| Compound | Space group | System | Functional | Remark | Atomic volume [Å³/atom] | measured |
|---|---|---|---|---|---|---|
| SnGeTe$_{4}$ | Cmc2$_{1}$, No. 36 | under biaxial strain of -0.75% in the (010) plane | rev-vdW-DF2 | - | 31 | - |
| Si$_{2}$GeSn | P-4m2, No. 115 | under biaxial strain of -1% in the (001) plane | DFT (LDA) | - | 23 | - |
| PtMn$_{3}$ | Pm-3m, No. 221 | - | DFT-PBE | not the ground state | 12 | - |
| CdAl$_{2}$Se$_{2}$Te$_{2}$ | C2, No. 5 | under biaxial strain of -1.5% in the (001) plane | DFT-PBEsol | - | 28 | - |
| ZnMnTe$_{2}$ | P-3m1, No. 164 | - | DFT (LDA) | not the ground state | 23 | - |
| MoP (molybdenum phosphide) | P6$_{3}$/mmc, No. 194 | under uniaxial strain of +1.5% in the [1-100] direction | PET-OMAD-S (machine-learned potential) | - | 14 | unstrained MoP (P-6m2): volume = 14.35 Å³/atom (diffraction) |
| Mo2SSe2Te | P3m1 | - | PBE+D3(BJ) | - | 20 | - |
| Pb$_{3}$As$_{2}$O$_{8}$ | C2, No. 5 | - | PET-OMAD-S (machine-learned potential) | - | 15 | Pb3As2O8 (P21/c): volume = 15.04 Å³/atom (diffraction) |
| HfNbO4 | R-3m | - | DFT-PBE | - | 11 | - |
| In5Ga2SbAs6 | R3m | - | GFN1-xTB (tight binding) | - | 27 | - |
| Sr$_{2}$NbZrO$_{6}$ | P4/mmm, No. 123 | - | DFT-PBE | - | 14 | - |
| TiSiO$_{4}$ (titanium orthosilicate) | Cmmm, No. 65 | under uniaxial strain of +2.4% in the [100] direction | DFT-PBE | - | 10 | - |
| rock-salt tin arsenide | - | - | DFT-PBE | - | 24 | - |
| Na2Hg2CSe | P-6m2 | - | MACE-MPA-0 (machine-learned potential) | - | 23 | - |
| CdZnSSe | P3m1 | -1.5% biaxial strain in the (11-20) plane | DFT (LDA) | - | 23 | - |
| LaAuO$_{2}$ | R-3m, No. 166 | at 10 GPa | DFT-PBEsol | - | 17 | - |
| Hf$_{2}$ZrC$_{2}$N | P3m1, No. 156 | - | DFT-PBE | - | 12 | - |
| Sn$_{2}$Si$_{3}$Ge$_{4}$C | P3m1, No. 156 | - | SevenNet-l3i5 (machine-learned potential) | - | 22 | - |
| Ta$_{2}$Nb$_{3}$C$_{5}$ | P-6m2, No. 187 | - | PET-MAD-S 1.6 (machine-learned potential) | - | 12 | - |
| MnCo$_{2}$Nb$_{2}$O$_{8}$ | C2/c, No. 15 | - | PBE+U | - | 12 | - |
| Al | Fm-3m | - | DFT-PBE | - | 16 | volume = 16.41 Å³/atom (diffraction) |
| ScZn$_{2}$Te$_{3}$F | P-6m2, No. 187 | - | PET-MAD-S 1.6 (machine-learned potential) | - | 21 | - |
| InVCSn | P3m1, No. 156 | at 0.5 GPa | DFT-PBEsol | - | 19 | - |
| CoRuSi$_{2}$ | P4mm, No. 99 | at 9 GPa | DFT-PBE | - | 12 | - |
| GdInN$_{2}$ | R-3m, No. 166 | under biaxial strain of +2% in the (0001) plane | PET-OMat-S (machine-learned potential) | - | 15 | - |
| Ir$_{3}$NiSi$_{4}$ | R3, No. 146 | - | DFT-PBEsol | - | 13 | - |
| Ge$_{2}$Sc$_{2}$S$_{2}$Te$_{3}$ | Cm, No. 8 | at 3 GPa | DFT-PBE | - | 25 | - |
| InScO$_{3}$ | R3c, No. 161 | at 5 GPa | DFT-PBEsol | - | 12 | - |
| InGaPSb | Pmm2, No. 25 | - | CHGNet 0.3.0 (machine-learned potential) | doubtful: it relaxed to a cell whose proportions differ from the given one's by over 8% | 27 | - |
| In$_{2}$GaAs$_{3}$ | Cm, No. 8 | - | MACE-MPA-0 (machine-learned potential) | - | 28 | - |
| MgZn3O4 | P3m1 | +0.5% biaxial strain in the (0001) plane | PET-MAD-S 1.6 (machine-learned potential) | - | 12 | - |
| Cs$_{2}$LiBiCl$_{6}$ | Fm-3m, No. 225 | at 4 GPa | DFT-PBEsol | - | 25 | - |